Simulation summary

| Formula | Symmetry | System | Theory | Result | expt. |
|---|---|---|---|---|---|
| TlYO₃ | Ibca | - | r2SCAN | density 7.55 g/cm³; energy above competing phases 39 meV/atom; cohesive energy 5.21 eV/atom | - |
| ZrAuGa | F-43m | - | HSEsol | formation energy -0.65 eV per atom | - |
| KHg2AlTe4 | I222 | - | r2SCAN | density 5.51 g/cm³; energy above competing phases 19 meV/atom; cohesive energy 2.37 eV/atom | - |
| AgAlSi₂As₂P₂ | P-4 | - | HSE06 | theoretical least direct gap 1.65 eV; theoretical band gap with spin-orbit coupling 1.59 eV | - |
| Zr₂O | P-31m | (10-10)-oriented surface | r2SCAN | surface energy 1.95 J/m² | - |
| ruthenium diboride | R-3m | spin-orbit: if heavy | r2SCAN | logarithmic mean energy of the phonons that couple 25.9 meV; London penetration depth without defects in r2SCAN, with any correction for spin-orbit coupling 55 nm; coherence length without defects in r2SCAN, with any correction for spin-orbit coupling 15 nm; spread of the superconducting gap over the Fermi surface in r2SCAN, with any correction for spin-orbit coupling 98 %; product of λ and the phonons' mean square energy in r2SCAN, with any correction for spin-orbit coupling 1695 meV² | - |
| WRe₉Ru₂Os₃ | P-62m | - | Meep, on r2SCAN | wire-grid extinction ratio at 248 nm 33.8 dB; wire-grid transmittance at 248 nm 57 % | - |
| ordered Sr₀.₅Ca₀.₅Se | R-3m | - | r2SCAN+rVV10 | shear modulus 33 GPa; Young's modulus 82 GPa | - |
| MgP₃Te | P2₁ | - | HSE06 | theoretical band gap 0.89 eV | - |
| ordered InAs₀.₂₅P₀.₇₅ | P-43m | temperature: 300 | Boltzmann equation in r2SCAN+rVV10 | mean lattice thermal conductivity in r2SCAN with dispersion forces at 300 K 40.8 W/(m K); lattice thermal conductivity in its worst direction at 300 K by the Boltzmann equation in r2SCAN 40.76 W/(m K); ratio of the best direction's lattice thermal conductivity to the worst's at 300 K by the Boltzmann equation in r2SCAN 1.00; mean width of the phonons, as a share of their frequency, at 300 K by the Boltzmann equation in r2SCAN 0.62 %; share of the lattice thermal conductivity that is tunnelling between modes at 300 K by the Boltzmann equation in r2SCAN 0.46 % | - |
| ScTi₂B₆ | P6/mmm | - | r2SCAN | formation energy -1.05 eV per atom | - |
| ScSiSe3 | R-3 | temperature: 300 | r2SCAN+rVV10 | lattice thermal conductivity in its best direction at 300 K by the Boltzmann equation in r2SCAN 10.60 W/(m K); mean lattice thermal conductivity with one isotope of each element at 300 K by the Boltzmann equation in r2SCAN 7.82 W/(m K); share of the heat-carrying phonons' scattering that is by four-phonon collisions at 300 K by the Boltzmann equation in r2SCAN 4.8 %; free path beyond which half of the heat is carried at 300 K by the Boltzmann equation in r2SCAN 72.2 nm; lattice thermal conductivity along a at 300 K by the Boltzmann equation in r2SCAN 10.60 W/(m K); lattice thermal conductivity along b at 300 K by the Boltzmann equation in r2SCAN 10.60 W/(m K) | - |
| Cu₃Co₃S₈ | R-3m | - | r2SCAN | formation energy -0.41 eV per atom | - |
| Y₇In₃N₂ | Cmmm | (010)-oriented surface | r2SCAN | work function 3.20 eV | - |
| Ga₄Te₅ | R32 | - | r2SCAN+rVV10 | shear modulus 18 GPa; Young's modulus 44 GPa | - |
| CdI | P-3m1 | - | DD-RSH-CAM with spin-orbit coupling | theoretical excess of the least direct gap over the band gap by DD-RSH-CAM 0.00 eV | - |
| Ag₅NiCo₃MnO₁₀ | C2 | - | r2SCAN+U | density 7.31 g/cm³; energy above competing phases 8 meV/atom | - |
| Si4TeO11 | R-3c | - | HSE06 | theoretical least direct gap 5.30 eV; theoretical band gap with spin-orbit coupling 5.26 eV | - |
| Mg2AlB4O | R-3m | (0001) surface | r2SCAN | work function 4.05 eV | - |
| Rb2PdSnTe4 | I4/mcm | - | HSE06 | theoretical least direct gap 1.78 eV; theoretical band gap with spin-orbit coupling 1.57 eV | - |
| ZrCoAs | F-43m | temperature: 300 | Boltzmann equation in PET-OMAD, on a structure that the potential relaxed and DFT didn't | share of the lattice thermal conductivity that is tunnelling between modes at 300 K by the Boltzmann equation in a learned potential 0.53 %; share of the heat-carrying phonons' scattering that is by four-phonon collisions at 300 K by the Boltzmann equation in a learned potential 7.4 %; free path beyond which half of the heat is carried at 300 K by the Boltzmann equation in a learned potential 33.5 nm; lattice thermal conductivity along a at 300 K by the Boltzmann equation in a learned potential 17.70 W/(m K); lattice thermal conductivity along b at 300 K by the Boltzmann equation in a learned potential 17.70 W/(m K); lattice thermal conductivity along c at 300 K by the Boltzmann equation in a learned potential 17.70 W/(m K) | - |
| HoRhGe2 | Immm | - | r2SCAN | bulk modulus 125 GPa | - |
| Y₂AlTeSeBr₃Cl₂ | C2 | - | r2SCAN | shear modulus 5 GPa; Young's modulus 12 GPa | - |
| silver antimony ditelluride | R3m | - | r2SCAN+rVV10 | theoretical band gap 0.45 eV | AgSbTe2 (alloy, Fm-3m): band gap = 0.3 eV (optical reflectance) |